Computed values

tetragonal strontium tin telluride (Sr3Sn2Te7) (I4/mmm, no. 139), at 2 gigapascals
functional: r²SCAN
remark: doubtful
electronic density of states near the Fermi level (within about 0.4 eV): 0.292 states/eV per atom

InAl2PAs2 (Imm2)
functional: PET-OMat-S (machine-learned potential)
ΔHf: -0.41 eV atom⁻¹

trigonal In3As2Sb (P3m1, no. 156)
functional: PBEsol
compression modulus: 50 GPa

cubic Cs2LiMnC6N6 (Fm-3m, no. 225), [110] axis strained uniaxially by -3%
functional: PBE
atomic volume: 19.2 Å^3/atom
measured: unstrained Cs2LiMnC6N6 (Fm-3m): volume = 18.96 Å³/atom (diffraction)

vacancy-ordered double perovskite Rb2ZrCl6
functional: PET-OMAD-S+D3(BJ) (machine-learned potential)
atomic volume: 26.5 Å^3/atom
measured: volume = 29.29 Å³/atom (diffraction)

cubic Fe-Ir compound FeIr3 (Pm-3m, no. 221)
functional: r²SCAN
remark: not the ground state
total magnetic moment per atom: 0.95 Bohr magnetons per atom

hexagonal aluminum phosphide (AlP) (P6_3mc, no. 186), with the lattice vectors of AlAs
functional: PBE
compression modulus: 47 GPa
measured: unstrained AlP (F-43m): bulk modulus = 95 GPa

SnSiO4 (Pmma)
functional: HSE06
calculated smallest valence-to-conduction band gap at the same k-point: 3.977 eV